Computed values

[vdW-DF3-opt2] åkermanite (dicalcium magnesium disilicate): heat of formation = -3.15 eV/atom [experiment: formation enthalpy = -3877.2 kJ/mol, or -3.3487 eV/atom (akermanite, 298 K)]
[r2SCAN0] zinc-blende silicon carbide: ωTO(Γ) = 822 cm⁻¹ [experiment: zone-centre TO phonon = 793 cm⁻¹ (3C (zincblende), inelastic X-ray scattering)]
[revPBE] hexagonal Na3Sb [P63/mmc]: heat of formation = -0.44 eV/atom [experiment: formation enthalpy = -219.5 kJ/mol, or -0.5687 eV/atom (298 K)]
[RPBE] Th₃Si₂ [P4/mbm, tetragonal]: net magnetic moment μ = 0.00 Bohr magnetons per atom
[vdW-DF-cx] CaTa4O11 [P6322]: heat of formation = -3.05 eV/atom
[DFT-r2SCAN] cubic barium yttrium tantalate, geometry optimized at the r²SCAN+rVV10 level: high-frequency dielectric constant ε∞ = 4.26
[G0W0 from r2SCAN, plus r2SCAN's shift by spin-orbit coupling] α-bismuth oxide, based on the r2SCAN crystal structure: calculated energy band gap = 3.27 eV [experiment: band gap = 2.8 eV (α, monoclinic)]
[r2SCAN0] Cs2KMnF6 [Fm-3m]: polycrystalline shear modulus G = 19.4 GPa, E_iso = 50.1 GPa, isotropic Poisson ratio ν = 0.292
[DFT-PBE] Mg₇Si₄O₁₄(OH)₂ [C2, monoclinic] (remark: in the model cell's axes, which needn't be the real crystal's): elastic tensor component C11 = 233 GPa, elastic tensor component C12 = 59.0 GPa, elastic tensor component C13 = 78.6 GPa, elastic tensor component C33 = 257 GPa, elastic tensor component C44 = 79.6 GPa, elastic tensor component C66 = 75.3 GPa
[DFT (LDA)] γ-Ni₃₁Si₁₂: atomic volume = 10.3 Å³/atom [experiment: volume = 11.01 Å³/atom (diffraction)]
[revPBE+D3] BaNd₂ZnO₅ [I4/mcm, tetragonal]: length of lattice vector a = 6.766 Å, c = 11.596 Å [experiment: a = 6.76, c = 11.546 Å (tetragonal, x-ray powder Rietveld refinement)]
[DFT-PBEsol] L12 PdAu3 [Pm-3m]: length of lattice vector a = 4.027 Å
[optB86b-vdW] fluorite-type strontium chloride: length of lattice vector a = 6.950 Å [experiment: a = 6.98 Å (C1 (fluorite or antifluorite type))]
[DFT-r2SCAN] δ-TaN [Fm-3m]: atomic volume = 10.6 Å³/atom [experiment: TaN (P6/mmm): volume = 11.31 Å³/atom (diffraction)]
[DFT-HSE06] rutile chromium dioxide [P4₂/mnm, tetragonal], structure from r2SCAN with a Hubbard U correction: calculated energy band gap = 0.00 eV
[DFT-HSE06] Ba₂V₄Te₃O₁₈ [C2/c, monoclinic], based on the r2SCAN crystal structure: calculated smallest direct band-gap energy Eg,dir = 4.25 eV